First-principles data

r2SCAN run on MgCu₂SiSe₂S₂ in C2, monoclinic finished: modulus of rigidity (G) = 29 GPa, Young's modulus = 77 GPa
r²SCAN+U run on CrVO4-type titanium(III) phosphate in Cmcm, orthorhombic finished: modulus of rigidity (G) = 66 GPa, Young's modulus = 165 GPa
r²SCAN+U run on magnesium metavanadate in C2/c, monoclinic finished: modulus of rigidity (G) = 34 GPa, Young's modulus = 85 GPa
r2SCAN run on CsCl-type FeV finished: modulus of rigidity (G) = 94 GPa, Young's modulus = 221 GPa; vs experiment: shear modulus 65.6 GPa (ultrasonic pulse-echo)